Computed values

Within r2SCAN+rVV10, SrPtO3 [Pnma] is found to have a bulk modulus B of 92 GPa. Experimentally, BaHgSe2 (Pmc21) has a band gap of 1.56 eV (optical diffuse reflectance spectroscopy). Within r2SCANh, orthorhombic BaHgSe<sub>2</sub> [Pca2<sub>1</sub>] is found to have a calculated lowest direct bandgap of 3.00 eV, a theoretical density of 6.34 g cm⁻³ and an energy above the convex hull of competing phases of 29 meV per atom. Within DFT (r2SCAN), monoclinic Eu<sub>6</sub>ClF<sub>13</sub> [P2<sub>1</sub>/m] (remark: the magnetic order is undecided) is found to have a net magnetic moment μ of 2.00 μB/atom. rhombohedral Pb<sub>2</sub>Ta<sub>2</sub>O<sub>7</sub> [R-3m] was studied in DFT (r2SCAN), where its theoretical density equals 9.85 g cm⁻³, its energy above the convex hull of competing phases equals 56 meV per atom and its atomization energy per atom equals 6.24 eV per atom. cubic Mg<sub>3</sub>Mo<sub>2</sub>Al<sub>18</sub> [Fd-3m] was studied in DFT (r2SCAN), where its net magnetic moment μ equals 0.00 μB/atom. Within DFT (r2SCAN), the (40-1) face of monoclinic Lu<sub>2</sub>NiSi<sub>6</sub> [C2/m] (spin-paired calculation) is found to have a surface energy of 1.56 J/m2. Ac3Si6N11 [P-421m] was studied in DFT (r2SCAN), where its bulk modulus B equals 170 GPa. triclinic Ag<sub>15</sub>Cd<sub>8</sub>ZnGe<sub>7</sub>BSe<sub>32</sub> [P1] was studied in HSEsol, where its theoretical density equals 5.78 g cm⁻³ and its energy above the convex hull of competing phases equals 32 meV per atom. Within DFT (r2SCAN), orthorhombic Ti<sub>2</sub>BiSb<sub>3</sub> [Fmm2] is found to have a theoretical density of 8.31 g cm⁻³, an energy above the convex hull of competing phases of 54 meV per atom, an atomization energy per atom of 3.54 eV per atom and a DOS at the Fermi level of 0.23 per eV per atom. Within r2SCAN+rVV10, the (11-1) face of monoclinic Cu<sub>2</sub>GeTeSe<sub>2</sub> [Cc] is found to have a surface energy of 0.53 J/m2. Within hybrid DFT (HSE06), Cs3BiO [Cm] is found to have a calculated energy band gap of 1.08 eV. monoclinic MoIr<sub>2</sub> [C2/c] was studied in DFT (r2SCAN), where its G equals 204 GPa and its modulus of elasticity equals 513 GPa. Within r2SCAN+U, rhombohedral AlVO<sub>3</sub> [R-3] is found to have a theoretical density of 4.48 g cm⁻³ and an energy above the convex hull of competing phases of 24 meV per atom. trigonal Ta<sub>9</sub>Nb<sub>7</sub>C<sub>12</sub>N<sub>6</sub> [P-31m] was studied in DFT (r2SCAN), where its net magnetic moment μ equals 0.00 μB/atom. When ZrO2 (phase not stated) is measured, the mean surface energy is 0.6 J/m². The (3-1-21) face of rhombohedral ZrO<sub>2</sub> [R-3] was studied in DFT (r2SCAN), where its surface energy equals 0.96 J/m2. Within DFT (r2SCAN), tetragonal Zr<sub>2</sub>Ag<sub>2</sub>Al [I4/mmm] is found to have a theoretical density of 7.44 g cm⁻³, an energy above the convex hull of competing phases of 36 meV per atom, an atomization energy per atom of 4.38 eV per atom and a DOS at the Fermi level of 0.54 per eV per atom.